Computed values

We ran mBJ on B2 barium telluride (under biaxial strain of -0.5% in the (001) plane) and found that its calculated band gap is 1.49 eV.
When KCs2BP2 [I4/mmm] is calculated with r2SCANh, the calculated band gap is 1.66 eV.
We ran HSE on KCd2InTeSe3 [Cm] and found that its calculated band gap is 1.57 eV.
We ran GGA-PBEsol on Ti5Pd [Cmmm] and found that its calculated band gap is 0.00 eV.
When WTiZrSnS8 [P-1] is calculated with r²SCAN, the calculated band gap is 0.00 eV.
We ran TM on silver indium selenide [R-3m] (under biaxial strain of -0.75% in the (11-20) plane) and found that its calculated band gap is 0.00 eV. Experimentally, unstrained AgInSe2 (I-42d) has a band gap of 1.2 eV (powder, optical band gap).
We ran rev-vdW-DF2 on Ti3C2N [P-3m1] (fixed Zr3C2N cell) and found that its calculated band gap is 0.00 eV.
When Ba3SrAg4Se6 [Cm] is calculated with HISS+SOC, the calculated band gap is 2.30 eV.
When calcium peroxide [Immm] (under biaxial strain of -0.75% in the (100) plane) is calculated with DSH, the calculated band gap is 6.37 eV.
When HfSnS3Se [Pm] is calculated with HISS, the calculated band gap is 0.89 eV.
We ran r2SCAN+rVV10 on Sc4TiVNi6 [C2/m] (at 15 gigapascals) and found that its calculated band gap is 0.00 eV.
When Ga3P2As [C2/m] is calculated with r2SCAN-L, the calculated band gap is 0.76 eV.
When cadmium tetraphosphide [P2_1/c] (fixed MgP4 cell) is calculated with HISS, the calculated band gap is 1.01 eV. Measurements on unstrained CdP4 (P21/c) find a band gap of 0.91 eV.
When Ba2SiO4 [I4/mmm] is calculated with SOGGA11-X, the calculated band gap is 6.57 eV.
When TiBiS2 [P-6m2] (fixed TiBiSe2 cell) is calculated with AM05+SOC, the calculated band gap is 0.00 eV.
We ran HSE06+D3(BJ) on lanthanum sulfide iodide [R-3m] and found that its calculated band gap is 3.47 eV.
We ran M05-2X on MgCd7SSe7 [P3m1] and found that its calculated band gap is 4.03 eV.
When BaSr2Zn3O6 [C2] (at 6 gigapascals) is calculated with LDA, the calculated band gap is 2.41 eV.
We ran HSE12s+SOC on IrCuGaAl [Cmme] and found that its calculated band gap is 0.00 eV.
We ran HSEsol on LaZrBi [P4/nmm] and found that its calculated band gap is 0.00 eV.
When Mg2Cd3S5 [I-4m2] is calculated with HSE, the calculated band gap is 2.91 eV.
When TiVInC [P-3m1] is calculated with HSE, the calculated band gap is 0.00 eV.
We ran HSE12 on Sr2CrNbO6 [C2/m] (remark: not the ground state) and found that its calculated band gap is 4.02 eV. As measured, Sr2CrNbO6 (Fm-3m) has a band gap of 2.36 eV (diffuse reflectance).
We ran LDA on WPd3 [P6_3/mmc] and found that its calculated band gap is 0.00 eV.
When Zn2GaAl [C2/m] (at 12 gigapascals) is calculated with mBEEF, the calculated band gap is 0.00 eV.
When Sc2AlN3 [Pmmm] is calculated with HSE, the calculated band gap is 1.47 eV.
When GaAsS4 [I-4] is calculated with LDA (remark: doubtful: it relaxed to a cell whose proportions differ from the given one's by over 8%), the calculated band gap is 1.16 eV.
We ran RS-DDH on ilmenite cadmium metastannate (under biaxial strain of -2.4% in the (10-10) plane) and found that its calculated band gap is 3.37 eV. In the lab, unstrained CdSnO3 (ilmenite, R-3) shows a band gap of 3.07 eV.
We ran optPBE-vdW on Ta2V2GeSi [P4mm] and found that its calculated band gap is 0.00 eV.
When Ca2VO3 [Immm] (ε_[010] = +0.8%, uniaxial) is calculated with PBEsol+DMFT, the calculated band gap is 3.46 eV.
We ran HSE on HgPbZn3S3Te2 [Cm] and found that its calculated band gap is 1.78 eV.
We ran HSE on NbFeIrNi [P2/m] and found that its calculated band gap is 0.00 eV.